| Compound | Space group | Case | lab value | Functional | Remark | Maximum zone-center phonon frequency (no LO-TO splitting) [cm⁻¹] |
|---|---|---|---|---|---|---|
| In₇As₂Sb₅ | R3m, rhombohedral | +1.5% strain along [112̄0], no Poisson relaxation | - | DFT (PBEsol) | without LO-TO splitting | 200 |
| TaNi6Sn | P4/mmm | - | - | DFT (PBEsol) | without LO-TO splitting | 262 |
| thallium chloride (TlCl) | Cmcm, orthorhombic | - | - | rev-vdW-DF2 | without LO-TO splitting | 108 |
| HfCu₂ | P6/mmm, hexagonal | +2.25% biaxial strain in (0001), no Poisson relaxation | - | DFT (r2SCAN) | without LO-TO splitting | 215 |
| SrNiBr6 | R-3m | on the lattice of RaNiBr6 | - | hybrid DFT (HSE06) | without LO-TO splitting | 276 |
| PbSn₅Se₆ | C2/m, monoclinic | shear strain of +2.4% between the [001] and [010] directions | - | PET-OMat-S (machine-learned potential) | without LO-TO splitting | 135 |
| Zn₂Cd₃SSe₄ | Imm2, orthorhombic | +1.5% biaxial strain in (001), no Poisson relaxation | - | DFT (PBEsol) | without LO-TO splitting | 272 |
| SrHg₃Ga | I4mm, tetragonal | uniaxial [100] strain of +0.75% | - | DFT (PBEsol) | without LO-TO splitting | 180 |
| Cd2HgSe3 | Imm2 | - | - | DFT (PBEsol) | without LO-TO splitting | 191 |
| CsScS₂ | P6₃/mmc, hexagonal | - | - | rVV10 | without LO-TO splitting | 347 |
| Ti₅Ni₃ | P4/mmm, tetragonal | - | - | EAM (force field) | without LO-TO splitting | 279 |
| ZnInAlO₄ | Imma, orthorhombic | - | - | PET-MAD-S 1.6 (machine-learned potential) | without LO-TO splitting | 668 |
| MgAgZn₂ | P4/mmm, tetragonal | - | - | DFT (PBEsol) | without LO-TO splitting | 260 |
| Mg₂SO | Cmmm, orthorhombic | shear strain of +3.6% between the [010] and [100] directions | - | DFT (PBEsol) | without LO-TO splitting | 534 |
| cubic copper nitride | - | under biaxial strain of +0.8% in the (110) plane | Cu3N (cubic anti-ReO3, Pm-3m): highest zone-centre phonon = 629.1 cm⁻¹ (film, FTIR reflectivity and transmissivity) | PBEsol+U | without LO-TO splitting | 684 |
| AlB2-type hafnium diboride | P6/mmm, hexagonal | under biaxial strain of +1.5% in the (101̄0) plane | - | DFT (r2SCAN) | without LO-TO splitting | 820 |
| TaW₆ | R3̄m, rhombohedral | - | - | HSE12s | without LO-TO splitting | 209 |
| NbWSiC3 | P3m1 | - | - | PET-OMat-S (machine-learned potential) | without LO-TO splitting | 713 |
| wurtzite indium antimonide | - | under biaxial strain of -4.5% in the (0001) plane | unstrained InSb (zincblende, F-43m): highest zone-centre phonon = 179.6 cm⁻¹ (300 K, polarized micro-Raman) | DFT (r2SCAN) | without LO-TO splitting | 191 |
| Ca₂Li₃ | P3̄m1, trigonal | - | - | DFT (PBEsol) | without LO-TO splitting | 381 |
| Ba₂AgCu | R3m, rhombohedral | under biaxial strain of -2% in the (112̄0) plane | - | DFT (r2SCAN) | without LO-TO splitting | 144 |
| chromium silicon telluride (CrSiTe₃) | R3̄, rhombohedral | uniaxial [11̄00] strain of +0.8% | CrSiTe3 (R-3): highest zone-centre phonon = 518 cm⁻¹ (at a low temperature, by Raman spectroscopy, on a single crystal) | rVV10 | without LO-TO splitting | 483 |
| Be₃Hg₂ZnS₆ | P3m1, trigonal | under biaxial strain of -3.6% in the (0001) plane | - | DFT (r2SCAN) | without LO-TO splitting | 660 |
| Ba₂Sr₂P₂O | I4/mmm, tetragonal | under biaxial strain of -1% in the (001) plane | - | DFT (r2SCAN) | without LO-TO splitting | 360 |
| Mg₃STe₂ | P3̄m1, trigonal | under biaxial strain of +2% in the (101̄0) plane | - | PET-OMAD-S+D3(BJ) (machine-learned potential) | without LO-TO splitting | 295 |
| L12 VRh₃ | - | uniaxial [111] strain of -0.75% | - | DFT (PBEsol) | without LO-TO splitting | 240 |
| Y₃Ru₂In | P4/mmm, tetragonal | under biaxial strain of +2% in the (110) plane | - | DFT (PBEsol) | without LO-TO splitting | 212 |
| Na₂PbSnCl₆ | R3, rhombohedral | uniaxial [0001] strain of -2% | - | DFT (PBEsol) | without LO-TO splitting | 227 |
| TiNi2In | Fm-3m | - | - | DFT (PBEsol) | without LO-TO splitting | 223 |
| NiCu₂In₄ | R3̄m, rhombohedral | under biaxial strain of +1% in the (0001) plane | - | DFT (PBEsol) | without LO-TO splitting | 248 |
| ScHfN | P6̄m2, hexagonal | - | - | PET-OMAD-S (machine-learned potential) | without LO-TO splitting | 586 |
| L12 TiIr₃ | - | +2% biaxial strain in (111), no Poisson relaxation | - | DFT (PBEsol) | without LO-TO splitting | 206 |